{"formula": "rhombohedral CdZnSi2O6", "sg": "R3, No. 146", "case": "+3% [1-100] uniaxial strain, lateral dimensions fixed", "xc": "PBEsol", "calculated band gap Eg [eV]": 2.8}
{"formula": "trigonal BaAlSiH", "sg": "P3m1, No. 156", "case": "(0001) biaxial strain, ε∥ = +1%, ε⊥ = 0", "xc": "LDA", "calculated band gap Eg [eV]": 0.5}
{"formula": "Ba3ZrHf2O9", "sg": "P-3m1", "xc": "HSE06@PBE", "calculated band gap Eg [eV]": 5.2}
{"formula": "rhombohedral LaYGa2O6", "sg": "R32, No. 155", "case": "under uniaxial strain of +1% in the [0001] direction", "xc": "PBEsol", "calculated band gap Eg [eV]": 3.8}
{"formula": "monoclinic Ga3AlP2As2", "sg": "Cm, No. 8", "case": "under uniaxial strain of -1.5% in the [001] direction", "xc": "PBE", "calculated band gap Eg [eV]": 1.1}
{"formula": "tetragonal yttrium tantalate", "sg": "P-4m2, No. 115", "xc": "HSE06@PBE", "calculated band gap Eg [eV]": 4.4, "lab value": "YTaO4 (P2/c): optical gap 5.1 eV (at an unstated temperature, from absorption and luminescence, on a powder)"}
{"formula": "orthorhombic MgZn2O3", "sg": "Imm2, No. 44", "case": "under uniaxial strain of +1.2% in the [001] direction", "xc": "PBEsol", "calculated band gap Eg [eV]": 1.4, "lab value": "MgZn2O3 (alloy, P63mc): band gap 3.99 eV (film, optical transmission)"}
{"formula": "hexagonal MnRh6Co", "sg": "P-6m2, No. 187", "case": "under uniaxial strain of -3.6% in the [1-100] direction", "xc": "PBE", "calculated band gap Eg [eV]": 0.0}
{"formula": "monoclinic TiSi3O8", "sg": "C2, No. 5", "xc": "HSE06", "calculated band gap Eg [eV]": 6.3}
{"formula": "tetragonal Ga2NAs", "sg": "P-4m2, No. 115", "xc": "SCAN", "calculated band gap Eg [eV]": 0.0}
{"formula": "Ga4PAs3", "sg": "I-42m", "xc": "HSE06@PBE", "calculated band gap Eg [eV]": 1.2, "lab value": "Ga4PAs3 (alloy, F-43m): band gap 1.72 eV (film, photoluminescence)"}
{"formula": "ZrHfSe4", "sg": "P-4m2", "xc": "HSE06@PBE", "calculated band gap Eg [eV]": 1.2}
{"formula": "monoclinic Mg2SnGeO6", "sg": "Cm, No. 8", "xc": "WC", "calculated band gap Eg [eV]": 0.3}
{"formula": "tetragonal CaPd2As2", "sg": "I4/mmm, No. 139", "case": "ε_biax = -1.5% in the (001) plane", "xc": "r²SCAN", "calculated band gap Eg [eV]": 0.0, "lab value": "unstrained CaPd2As2 (I4/mmm): band gap 0 eV (a metal, no gap)"}
{"formula": "Zn2NiO3", "sg": "P-3m1", "case": "on the lattice of Mn2NiO3", "xc": "HSEsol", "calculated band gap Eg [eV]": 2.5}
{"formula": "NiMo2", "sg": "I4/mmm", "case": "on the lattice of TiMo2", "xc": "PBEsol", "calculated band gap Eg [eV]": 0.0}